* Ga2SSe2 (space group P-3m1, no. 164): LDA calculated energy gap 0.0 eV
* wolframite-type MgWO4 (space group P2/c): HSE calculated energy gap 4.8 eV; vs measured: band gap = 4.95 eV (77 K, excitation threshold of thermally stimulated luminescence)
* CoNiV2Sb4 (space group P-31m, no. 162): r²SCAN calculated energy gap 0.0 eV
* Ag2CoI4 (space group P-42m, no. 111), spins parallel: sX-LDA calculated energy gap 3.1 eV